Ni2RuGe4 (space group R-3m) by PET-OMat-S (machine-learned potential) (remark: without LO-TO splitting) → highest zone-center phonon 243 cm-1
MoS3 (space group Pnma), -1.2% biaxial strain in the (001) plane by HSE06 hybrid DFT → theoretical band gap 1.4 eV
Bi2Si2O7 (space group C2/m) by MACE-MPA-0 (machine-learned potential) → formation energy -2.3 eV/atom
TaGeBi (space group P4/nmm) by DFT-LDA → density of states within about 0.2 eV of the Fermi level 0.355 states/eV per atom
LuLiTe2 (space group R-3m) by HSE06 hybrid DFT → theoretical smallest direct gap 3.175 eV, hole mass (harmonic mean over directions) 0.352 m_e
VMo3 (space group Fm-3m), at 5 GPa by optB88-vdW → density of states within about 0.2 eV of the Fermi level 0.567 states/eV per atom, mean Fermi velocity 6.410 10⁵ m/s, shear modulus (Hill average) 107.8 GPa, Young's modulus (Hill average) 284.8 GPa, elastic constant C11 464.1 GPa, elastic constant C12 166.1 GPa
NiCr5Te8 (space group P2/m) by r2SCAN meta-GGA → magnetic moment 1.3 μB/atom
MoW3Te8 (space group Imm2), +2% biaxial strain in the (010) plane by r2SCAN+rVV10 → lattice constant a 3.617 Å, lattice constant b 28.17 Å, lattice constant c 6.265 Å, density 8.679 g/cm³, mean distance to the nearest neighbour 2.739 Å, shortest distance from W to its first shell of neighbours 2.736 Å
Bi2CdHf6 (space group P-62m) by r2SCAN+rVV10 → theoretical band gap 0.0 eV
Cu3Ag3In2 (space group R-3m) by DFT (PBEsol) (remark: doubtful: the k-mesh, or the interpolation on it, may be too coarse) → density of states within about 0.2 eV of the Fermi level 0.303 states/eV per atom
LaP2 (space group Fm-3m) by HSEsol → lowest optical phonon at the zone centre (negative if imaginary) 194.1 cm⁻¹
Sr3Ge2O7 (space group I4/mmm), +3% uniaxial strain along [110], other dimensions held by MACE-MPA-0 (machine-learned potential) → energy relative to the unstrained cell 8.877 meV/atom, uniaxial stress, positive in tension 7.216 GPa
GaAlSSe2 (space group Cm), Cm order with 57% unlike pairs by optB86b-vdW → theoretical band gap 1.6 eV
Sr2LaFe3O9 (space group P-3m1) by HSE06 hybrid DFT → theoretical band gap 0.0 eV
C40 CrSi2 (space group P6222), -1% uniaxial strain along [0001] by r2SCAN meta-GGA → volume 12 Å³/atom [observed: unstrained CrSi2 (P6422): volume = 12.02 Å³/atom (diffraction)]
Pt3RuY2Si4 (space group P-4m2) by DFT (PBEsol) → volume 17 Å³/atom
Li2Ba2PBi (space group P-6m2) by DFT-LDA (remark: doubtful) → electron effective mass 0.18 m_e
CdGeIn2O5 (space group P3m1) by HSE06 hybrid DFT → theoretical band gap 1.0 eV
Hg2YbP2 (space group P-3m1) by DFT (PBEsol) → volume 21 Å³/atom
SnC2N2Se2 (space group P-1), at 1 GPa by evGW0@r2SCAN → theoretical band gap 3.5 eV
RuLu (space group Pm-3m), on the lattice of ScRu by PET-OMat-S (machine-learned potential) → longitudinal speed of sound in a polycrystal 4.534 km/s, transverse speed of sound in a polycrystal 2.203 km/s, elastic Debye temperature 289.1 K
eta-Sn4Au (space group Ccce), +6.75% shear strain between [100] and [010] by r2SCAN meta-GGA → density of states within about 0.2 eV of the Fermi level 0.390 states/eV per atom, shear stress 0.842 GPa
NbCs2Br2I4 (space group I4/mmm) by r2SCAN meta-GGA → density of states within about 0.2 eV of the Fermi level 1.100 states/eV per atom
AlAgSe2 (space group Pna21) by r2SCAN meta-GGA → hole mass (harmonic mean over directions) 0.556 m_e